Computed values

According to PBEsol, ordered Ga0.25Al0.75N in R3m (constrained to the InAl3N4 lattice) has a calculated band gap Eg of 2.44 eV. When Ga0.25Al0.75N (alloy, P63mc) is measured, the band gap is 5.2 eV (film, doped, 295 K, photoluminescence).

According to vdW-DF2, LiO4RbS in F-43m (constrained to the CsLiSO4 lattice) has a calculated direct gap Eg,dir of 4.311 eV.

According to HSE06, AuCaLa2 in R-3m has a min. optical phonon freq. at Γ (imag. as negative) of 46.18 cm^-1.

At the HISS level, CuGeSbTe in R3m (strained +3.6% in shear between [0001] and [11-20]) shows an electronic DOS in a window of about ±0.2 eV centered on the Fermi energy of 0.061 states/eV per atom, a strain energy per atom of 2.953 meV atom⁻¹ and a shear stress τ of 0.977 GPa.

At the PBEsol level, Mg2O8Sb2Sr in R-3 shows an elastic constant C13 of 36.95 GPa, an elastic constant C33 of 58.55 GPa, an elastic constant C44 of 27.11 GPa, a Poisson's ratio from the Hill-averaged bulk and shear moduli of 0.302, a longitudinal sound velocity vl (polycrystalline) of 4.521 km s⁻¹ and a S-wave velocity of the polycrystalline material of 2.406 km s⁻¹.

At the SevenNet-l3i5+D3(BJ) (machine-learned potential) level, HfO8Sn3 in P-4m2 (uniaxial [001] strain of -1.5%) shows a cell volume per atom of 13.9 Å³ per atom.

At the PET-OMat-S (machine-learned potential) level, ordered Mg0.8Zn0.2O in Immm (remark: without LO-TO splitting) shows a highest phonon wavenumber at q = 0 (without LO–TO splitting) of 593 cm^-1.

According to PBEsol, NbVO5 in Ama2 has a mass per unit volume of 2.621 g/cm³, an average nearest-neighbor distance of 1.702 Å, an a-axis lattice constant of 9.461 Å, a b-axis length of 7.729 Å, a lattice parameter c of 7.757 Å and a mean nearest-neighbour distance of V of 1.699 Å.

According to BEEF-vdW, AuCsTe2Zn in Cmme (remark: doubtful) has an effective mass of electrons of 0.37 m₀.

According to WC, ScGa2AlN4 in Amm2 has a heat of formation of -0.97 eV/atom.

At the LC-ωPBE+SOC level, AlLaSSe in Pm shows a cell volume per atom of 23.4 Å³ per atom.

According to PBEsol, Hf2S in P-3m1 has a cell volume per atom of 18.8 Å³ per atom.